Compound & Space group & System & measured & Functional & Remark & Result \\
\hline
SrBi2S6 & P-31m & +1% uniaxial strain along [1-100] & - & DFT-PBEsol & - & electronic density of states near the Fermi level (within about 0.2 eV) 0.448 states/eV per atom; E(ε) − E(0) 0.151 meV atom⁻¹; uniaxial normal stress (compression negative) 0.134 GPa \\
BeCd$_{2}$ZnTe$_{4}$ (beryllium cadmium zinc telluride) & R3m & biaxial ε$_{∥}$ = +3%, (0001) plane & - & PBE0+SOC & - & cell volume per atom 31.6 Å^3/atom \\
IrLiSe₂ & #164 & - & - & PET-OMat-S (machine-learned potential) & - & lowest ω$_{opt}$(Γ) (< 0 if imaginary) 174.5 1/cm; average lattice thermal conductivity at 300 K 8.252 W m-1 K-1; lattice thermal conductivity perpendicular to the c axis at 300 K 11.80 W m-1 K-1; c-axis lattice thermal conductivity at 300 K 1.154 W m-1 K-1; isotopically pure lattice thermal conductivity κ$_{pure}$ at 300 K, averaged over x, y and z 8.390 W m-1 K-1 \\
Li$_{4}$HCl$_{2}$Br & P2/m & - & - & DFT-PBEsol & - & G$_{VRH}$ 18.33 GPa; VRH-averaged elastic modulus E 45.45 GPa; ν$_{H}$ 0.240; v$_{L}$ (polycrystal) 4.782 km s⁻¹; transverse sound velocity v$_{t}$ of the polycrystalline aggregate 2.797 km s⁻¹ \\
GdNiAs & P63/mmc & - & - & SevenNet-0 (machine-learned potential) & - & cell volume per atom 18.8 Å^3/atom \\
MgZnS$_{2}$ (magnesium zinc sulfide) & I$\bar{4}$2d & +3% strain along the [110] axis, no transverse cell relaxation & - & DFT-HSE06 & - & calculated direct band gap 3.674 eV; E(ε) − E(0) 6.272 meV atom⁻¹; uniaxial normal stress (compression negative) 3.087 GPa \\
Ag$_{3}$TaSe$_{2}$Te$_{2}$ & Cmm2 & - & - & PET-OMAD-S (machine-learned potential) & - & cell volume per atom 30.0 Å^3/atom \\
phi-AgIn$_{2}$ & I4/mcm & - & volume = 22.17 Å³/atom (diffraction) & r2SCAN+SOC & - & cell volume per atom 22.4 Å^3/atom \\
CoCu2In2 & P3m1 & at 8 GPa & - & DFT-r2SCAN & doubtful & cell volume per atom 15.3 Å^3/atom \\
NbRuSi$_{2}$ (niobium ruthenium silicide) & P4/nmm & - & - & DFT-HSE06 & - & calculated energy gap 0.00 eV \\
Pt$_{2}$SiGe$_{3}$ & Pn$\bar{3}$m & - & - & DFT-PBEsol & - & ΔE$_{f}$ -0.37 eV atom⁻¹ \\
Pt₄VMnMo₂ & #65 & - & - & r2SCAN+rVV10 & doubtful & cell volume per atom 14.6 Å^3/atom \\
GaAl$_{2}$N$_{2}$Sb & Cm & - & - & DFT-r2SCAN & - & electronic density of states near the Fermi level (within about 0.2 eV) 0.142 states/eV per atom \\
Sc-Ru-Ni compound Sc$_{2}$RuNi & P4/mmm & - & - & PBEsol+DMFT & - & largest paramagnetic-state d-shell local moment at long times 0.038 μB; largest equal-time local magnetic moment of any d shell 1.424 μB; mass enhancement factor 1.091 \\
Sc-Ru-Zn-Ga compound Sc$_{2}$Ru$_{4}$ZnGa & P4/mmm & - & - & DFT-r2SCAN & - & calculated energy gap 0.00 eV \\
LaCO & C2/m & - & - & DFT-PBEsol & - & static dielectric constant 14.5 \\
CaMg$_{3}$As$_{2}$N$_{6}$ & P1 & - & - & PBEsol+D3(BJ) & doubtful: it includes the strain energy of another functional's geometry & formation energy referenced to the Cmc21 phases of Mg$_{2}$AsN$_{3}$ and Ca$_{2}$AsN$_{3}$ 13.84 meV atom⁻¹ \\
W-Nb compound W$_{2}$Nb & Cmcm & +2.4% biaxial strain parallel to (100), zero out-of-plane strain & - & DFT-PBEsol & - & electronic density of states near the Fermi level (within about 0.2 eV) 0.451 states/eV per atom; E(ε) − E(0) 35.34 meV atom⁻¹; average in-plane stress (σ$_{xx}$ + σ$_{yy}$)/2 (tensile > 0) 13.75 GPa \\
Cs$_{3}$Rb$_{2}$AuSb$_{2}$ (cesium rubidium gold antimonide) & R$\bar{3}$m & - & - & rev-vdW-DF2 & - & ΔE$_{f}$ -0.51 eV atom⁻¹ \\
Ca3In2Ga & Cmmm & - & - & BEEF-vdW & - & ΔE$_{f}$ -0.45 eV atom⁻¹ \\
Mg$_{3}$Cd$_{3}$Zn$_{2}$O$_{8}$ (magnesium cadmium zinc oxide) & P4mm & - & - & DFT-HSE06 & - & ΔE$_{f}$ -1.71 eV atom⁻¹ \\
Rb$_{4}$ClBr$_{3}$ & Pm$\bar{3}$m & under uniaxial strain of +1.2% in the [110] direction & - & rSCAN & - & calculated energy gap 4.87 eV \\
Ti-Nb-Cu compound Ti$_{2}$NbCu & Fm$\bar{3}$m & - & - & SevenNet-0 (machine-learned potential) & without LO-TO splitting & highest phonon wavenumber at q = 0 (without LO–TO splitting) 159 1/cm \\
Ni-Au compound NiAu$_{3}$ & P4/mmm & - & - & EAM (force field) & - & cell volume per atom 15.5 Å^3/atom \\